We ran HSE06 on layered hexagonal AlN (initial symmetry P63/mmc) and found that its computed bandgap energy is 4.7 eV. When AlN (adamantine, P63mc) is measured, the band gap is 6.2 eV (300 K).
When Ti3N2O3 in Cm, no. 8 ((010) plane strained biaxially by +0.5%) is calculated with r2SCAN, the longest N–X distance (X = first-shell neighbor) is 2.136 Å and the relative change in the (010) interplanar spacing is -0.403 %.
When ordered ZnSe0.5Te0.5 in P3m1, no. 156 is calculated with PBEsol, the unit-cell edge length a is 4.135 Å, the unit-cell parameter c is 6.796 Å, the mass per unit volume is 5.566 g/cc, the ⟨d_NN⟩ is 2.492 Å, the minimum first-shell coordination distance d_min of Zn is 2.443 Å and the longest Zn–X distance (X = first-shell neighbor) is 2.630 Å.
We ran AM05 on NiAs-type MnSb in P63/mmc and found that its total magnetic moment per atom is 1.4 Bohr magnetons per atom. Experiment gives it a saturation moment per atom of 1.75 μB.
We ran B3LYP on Na2NiO2 in Immm (+3% uniaxial strain along [100]) and found that its computed bandgap energy is 3.6 eV.
We ran HSE03 on Ba2HfZrO6 in P4/mmm (on the lattice of Sr2HfZrO6) and found that its computed E_g (direct) is 4.845 eV.
We ran PET-OMAD-S (machine-learned potential) on wurtzite AlSb in P63mc (remark: without LO-TO splitting) and found that its maximum zone-center phonon frequency (no LO-TO splitting) is 318 cm-1. In the lab, AlSb (F-43m) shows a highest zone-centre phonon of 319 cm⁻¹ (infrared reststrahlen reflectivity).
We ran BLYP on β-quartz SiO2 and found that its average volume per atom is 14 Å^3/atom. When it is measured, the volume is 13.23 Å³/atom (diffraction).